Computed values

1. Ta2Al3Pb (Fmmm, no. 69): optB88-vdW (remark: without LO-TO splitting) highest phonon wavenumber at q = 0 (without LO–TO splitting) 340 cm-1
2. MoP (P-6m2), -1% biaxial strain in the (11-20) plane: HSE (remark: without LO-TO splitting) highest phonon wavenumber at q = 0 (without LO–TO splitting) 433 cm-1; vs measured: unstrained MoP (P-6m2): highest zone-centre phonon = 409 cm⁻¹ (single crystal, Raman at room temperature)